formula	symmetry	case	method	remark	compression modulus [GPa]	expt.
Cd3 Pb1 Se4	Pm-3m	-	PET-OMat-S (machine-learned potential)	-	53	-
ScGeSbTe4	Cccm	-	SevenNet-0 (machine-learned potential)	-	40	-
cobalt aluminide (CoAl)	Pm-3m	keeping the RuAl lattice	DFT (r2SCAN)	-	64	unstrained CoAl (CsCl type, Pm-3m): bulk modulus 162 GPa
Ga8P3As3Sb2	Pm	-	GFN1-xTB (tight binding)	-	61	-
alpha-lead dioxide	Pbcn	-	DFT (r2SCAN)	-	124	bulk modulus 141 GPa (II)
zinc-blende SiGe	F-43m	-	DFT-PBE	-	74	-
In1 Ni2 Sb1	Immm	-	PET-OMat-S (machine-learned potential)	-	104	-
C4 Mo3 Ta1	Pm-3m	-	DFT-PBEsol	-	355	-
Hf3CoPd2Ge3	Amm2	-	SevenNet-0 (machine-learned potential)	-	151	-
titanium disulfide (TiS<sub>2</sub>)	I-42d	-	MACE-MPA-0 (machine-learned potential)	-	13	TiS2 (P-3m1): bulk modulus 45.9 GPa
antimony trisulfide (Sb<sub>2</sub>S<sub>3</sub>)	R-3m	-	SevenNet-l3i5+D3(BJ) (machine-learned potential)	-	50	Sb2S3 (Pnma): bulk modulus 27.2 GPa (300 K, synchrotron powder XRD)
Cu1 Mn1 Se1 Te1	R3m	-	PET-OMat-S (machine-learned potential)	not the ground state	65	-